r2SCAN gives anti-rutile dititanium nitride a density of states within about 0.2 eV of the Fermi level of 0.464 states/eV per atom. PET-OMAD-S+D3(BJ) (machine-learned potential) gives the (11-20) surface plane of Cd$_{2}$PI in No. 156 (10.9-Å-thick slab) a surface energy of 0.5 J/m². r2SCAN gives the (11-20) surface of Zn2SeTe in P3m1 (8.4 Å film) an electron affinity of 3.4 eV. PBE0@PBE gives tetragonal silicon(IV) sulfide a calculated smallest direct gap of 4.798 eV. revPBE gives Al$_{2}$GaB$_{3}$N$_{3}$P$_{3}$ in No. 157 a hole mass (harmonic mean over directions) of 0.408 m_e and an energy of mixing from AlBNP and GaBNP in the P3m1 structure of -1.141 meV/atom. PBE+D3(BJ) gives a sheet of WTiS2Se2 in Cm (2 layers) a density of states within about 0.2 eV of the Fermi level of 0.438 states/eV per atom. LDA predicts that silicon replacing aluminum (Si$_{Al}$) in AgAlSSe in No. 9 (x_Si = 12.5%) has a calculated widest gap near the Fermi level of 1.082 eV and a calculated gap between filled and empty levels of 0.000 eV. LDA gives Ga$_{3}$Te$_{2}$S in No. 12 a calculated band gap of 0.9 eV. LAK predicts that a neutral vacancy on the molybdenum sublattice (V$_{Mo}$) (site 1 of 2) in WMo$_{3}$N$_{4}$ in No. 187 (32-atom supercell, referenced to the pure elements) (remark: doubtful: it includes the strain energy of another functional's geometry) has a defect formation energy of 0.1 eV. PBEsol predicts that Cd3Zn5S8 in P3m1 has a calculated widest gap near the Fermi level of 1.230 eV and a calculated gap between filled and empty levels of 1.230 eV. r2SCAN gives NaO$_{3}$Br in No. 198 (remark: doubtful) a mean distance to the nearest neighbour of 1.815 Å and a shortest distance between two atoms of 1.673 Å. r2SCAN+rVV10 gives a sheet of CdI2-type stannic selenide (1L) an electron affinity of 5.3 eV. As measured, SnSe2 (P-3m1) has an electron affinity of 5.18 eV (n-type). r2SCAN gives In5AlN6 in P2/m a calculated band gap of 0.8 eV. SCAN predicts that elemental lithium in No. 225 has a volume of 21 Å³ per atom. In the lab, it shows a volume of 21.35 Å³/atom (diffraction). HSE06@PBE gives a sheet of WMoSSe$_{3}$ in No. 8 (2 ML) an electron affinity of 3.7 eV. LDA predicts that CdHg$_{2}$S$_{3}$ in No. 156 has a calculated band gap of 0.0 eV. PBE gives the (11-20) surface plane of HfZrN$_{2}$ in No. 187 (4.7-Å-thick slab) a work function of 3.6 eV. r2SCAN+rVV10 gives a sheet of B6C3SeS2 a hole mass (harmonic mean over directions) of 0.358 m_e. PBE predicts that the (11-20) surface plane of La$_{3}$YO$_{6}$ in No. 156 (7.7-Å-thick slab) has an electron affinity of 1.2 eV. r2SCAN predicts that cubic perovskite BiAlO$_{3}$ has a mean electron mass of 0.21 electron masses. r2SCAN gives the (11-20) surface plane of Al$_{5}$PAs$_{3}$Sb in No. 160 (8.1-Å-thick slab) an ionization potential of 5.4 eV. PBE0 gives nitrogen replacing oxygen (N$_{O}$) in LaOH in No. 129 (x_N = 12.5%) a calculated gap between filled and empty levels of 2.022 eV, a net spin moment of the cell of 1 μB and a largest spin moment on one atom of 0.532 μB. r2SCAN predicts that the (100) surface plane of IrCoGeSi in No. 4 (14.1-Å-thick slab) has a calculated band gap of 0.0 eV. PET-OMat-S (machine-learned potential) gives the (11-20) surface plane of Ag$_{2}$Cu$_{3}$Cl$_{4}$Br in No. 160 (3.9-Å-thick slab) a surface energy of 0.0 J/m². optB88-vdW gives the (010) surface of InSn in C2/m (9.9 Å film) (remark: doubtful: it includes the strain energy of another functional's geometry) a surface energy of 0.4 J/m². PBEsol gives oxygen replacing carbon (O$_{C}$) (site 3 of 3) in Ti$_{8}$C$_{5}$ in No. 166 (1-in-10 replacement) a lattice constant a of 6.071 Å, a lattice constant c of 14.62 Å, a mean distance from the doped site to its 6 nearest neighbours of 2.141 Å and a change in volume per atom of -0.863 %. LDA predicts that a neutral H interstitial in Li6FeNiN4 in I222 (24-atom cell) has a largest shift of a host atom of 0.325 Å. PW91+SOC gives a (101) film of dihafnium silicide (≈10 Å thick, Si → Ge substitution at the outermost Si sites) a work function of 3.5 eV. r2SCAN predicts that the (001) surface plane of calcium molybdenum oxide in No. 88 (11.1-Å-thick slab) has an ionization potential of 7.7 eV. LDA gives a sheet of PbSn$_{3}$O$_{4}$ in No. 38 (1L) an energy of formation of -1.3 eV per atom. LDA predicts that GeSi7 in P-43m has a calculated widest gap near the Fermi level of 0.315 eV and a calculated gap between filled and empty levels of 0.315 eV. r2SCAN predicts that the (110) surface of Mo in Im-3m (19.9 Å film) has a work function of 4.6 eV. Experiment gives the (110) surface of Mo (Im-3m) a work function of 4.95 eV ((110) face).